[GGA-PBE] trigonal GaAlAsSb [P3m1]: cell length a = 4.211 angstrom, length of lattice vector c = 6.954 angstrom, density = 4.562 g cm⁻³, mean nearest-neighbor separation = 2.545 angstrom
[GGA-PBEsol] orthorhombic gallium dichloride (GaCl2) [Pnna], +3% biaxial strain in the (001) plane: cell length a = 7.292 angstrom, b = 9.746 angstrom, density = 2.803 g cm⁻³, mean nearest-neighbor separation = 2.324 angstrom, shortest Cl–neighbor distance in the first coordination shell = 2.187 angstrom, longest Cl bond length in the first coordination shell = 2.197 angstrom; vs experimental value: GaCl2 (Pnna): a = 7.223, b = 9.721, c = 9.542 Å (diffraction, on the paper's own axes); unstrained GaCl2 (orthorhombic, Pnna): density = 2.74 g/cm³ (298 K)
[GGA-PBE] monoclinic HfWTi2Si4 [Pm]: cell length a = 5.032 angstrom, b = 3.712 angstrom, length of lattice vector c = 6.535 angstrom, density = 7.759 g cm⁻³, mean nearest-neighbor separation = 2.500 angstrom, cell angle beta (conventional cell) = 90.10 °
[GGA-PBEsol] trigonal TiTaAlC [P-3m1], -3% biaxial strain in the (0001) plane: cell length a = 2.966 angstrom, length of lattice vector c = 14.01 angstrom, density = 8.334 g cm⁻³, mean nearest-neighbor separation = 2.291 angstrom, shortest Ta–neighbor distance in the first coordination shell = 2.141 angstrom, longest Ta bond length in the first coordination shell = 2.141 angstrom